Calculated properties

## TiNbCuAl<sub>5</sub> (space group P4/mmm), (001) plane strained biaxially by -1%
PBEsol results
density of electronic states g(E) within roughly 0.2 eV on either side of the Fermi level: 0.690 states/eV per atom
energy difference ΔE with respect to the unstrained lattice: 2.828 meV atom⁻¹
average of the two in-plane principal stresses (tension taken as positive): -2.931 GPa

## tantalum arsenide (space group P6<sub>3</sub>/mmc)
PBEsol results
volume per atom: 17.1 Å3/atom

## Sc<sub>2</sub>In<sub>2</sub>AlN<sub>5</sub> (space group R3m)
PBEsol results
ΔH<sub>f</sub>: -0.97 eV atom⁻¹

## In3AlB2N6 (space group Cm)
rev-vdW-DF2 results
volume per atom: 12.2 Å3/atom

## Na<sub>2</sub>MnF<sub>6</sub> (space group Fm-3m)
rVV10+U results
net spin moment: 0.33 μ_B/atom

## MgZn<sub>4</sub>O<sub>5</sub> (space group I-4)
PBEsol results
calculated E<sub>g</sub>^dir: 1.104 eV
experiment: Zn0.8Mg0.2O (alloy, Fm-3m): smallest direct gap 4.73 eV (film, abstract says band gap)

## ScGaN2 (space group P-4m2)
GW (G0W0 from PBE) results
calculated E<sub>gap</sub>: 2.65 eV

## BP, sheet
r²SCAN+rVV10 results
EA: 4.16 eV

## indium zinc sulfide, 2D form, +2.4% equibiaxial in-plane strain
PBE+D4 results
calculated E<sub>gap</sub>: 0.00 eV

## lutetium niobate (space group P2/c), (001)-plane biaxial strain: +1.5%, cell clamped out of plane
r2SCAN results
mean nearest-neighbor separation: 1.971 angstrom
shortest bond length from O to its first coordination sphere: 1.866 angstrom
largest O–ligand distance in the first coordination shell: 1.973 angstrom

## h-gallium(II) telluride
PBE+D3(BJ) results
mass density: 5.476 g cm⁻³
mean nearest-neighbor separation: 2.563 angstrom
unit-cell edge length a: 4.073 angstrom
lattice parameter c: 16.66 angstrom
average Te-site bond length (3 nearest neighbors): 2.679 angstrom
experiment: a = 4.02, c = 16.71 Å (hexagonal, layered); GaTe (monoclinic, C2/m): density 5.44 g/cm³

## Ba<sub>2</sub>BiVO<sub>6</sub> (space group Pm)
HSE06 results
calculated E<sub>gap</sub>: 0.00 eV

## zinc(II) oxide (space group P6<sub>3</sub>mc)
PBEsol results
remark: doubtful
static k value: 11.0
experiment: ZnO (wurtzite, P63mc): static permittivity 8.5 (298 K)

## β-tetraphosphorus pentasulfide, +1.5% strain along [001], no Poisson relaxation
r²SCAN+D3(BJ) results
energy difference ΔE with respect to the unstrained lattice: 0.280 meV atom⁻¹
σ<sub>uniaxial</sub> (tensile > 0): 0.360 GPa

## SnPtS4 (space group P-3m1), +2.25% biaxial strain in the (0001) plane
mBJ results
calculated E<sub>g</sub>^dir: 1.563 eV

## In<sub>3</sub>GaNSb<sub>3</sub> (space group Amm2)
PET-MAD-S 1.6 (machine-learned potential) results
Debye temperature Θ<sub>D</sub> from the average sound velocity: 213.8 K

## Pt<sub>3</sub>NiGeSi<sub>3</sub> (space group Pm)
r²SCAN+SOC results
density of electronic states g(E) within roughly 0.2 eV on either side of the Fermi level: 0.264 states/eV per atom

## TiSnSSe<sub>3</sub>, 2D form, uniaxial strain of +2% parallel to the shortest primitive vector
r2SCAN results
remark: doubtful
energy difference ΔE with respect to the unstrained lattice: 3.446 meV atom⁻¹

## HfSnS4 (space group C2/m), on the lattice of TiSnS4
vdW-DF-cx results
calculated E<sub>gap</sub>: 0.00 eV

## hexagonal close-packed technetium
r2SCAN results
density of electronic states g(E) within roughly 0.2 eV on either side of the Fermi level: 0.937 states/eV per atom
direction-averaged Drude plasma frequency: 8.327 eV
intraband plasma frequency ω<sub>p</sub> (E ∥ ab): 7.721 eV
intraband plasma energy for polarisation parallel to the c axis: 9.423 eV
(ρλ)_avg over directions: 4.887 10⁻¹⁶ Ω m²
basal-plane resistivity scaling figure of merit (ρ<sub>0λ</sub>): 5.629 10⁻¹⁶ Ω m²

## antifluorite lithia
PBE results
volume per atom: 8.6 Å3/atom
experiment: volume 8.23 Å³/atom (diffraction)

## Y<sub>2</sub>PCl<sub>3</sub> (space group P4/mmm), (100) plane strained biaxially by -3%
PBE results
density of electronic states g(E) within roughly 0.2 eV on either side of the Fermi level: 0.211 states/eV per atom
energy difference ΔE with respect to the unstrained lattice: 26.12 meV atom⁻¹
average of the two in-plane principal stresses (tension taken as positive): -5.562 GPa

## RbAuO<sub>2</sub> (space group Cmcm), (001) plane strained biaxially by +0.8%
PET-OMAD-S (machine-learned potential) results
volume per atom: 22.0 Å3/atom
experiment: unstrained RbAuO2 (Cmcm): volume 20.89 Å³/atom (diffraction)

## Al<sub>3</sub>SbAs<sub>2</sub> (space group Imm2)
revPBE results
VRH shear modulus G: 35.93 GPa
VRH Young's modulus: 89.27 GPa
Voigt-Reuss-Hill Poisson ratio ν<sub>VRH</sub>: 0.242
H<sub>V</sub> (empirical estimate): 5.425 GPa
longitudinal wave velocity of the polycrystalline aggregate: 5.338 km s⁻¹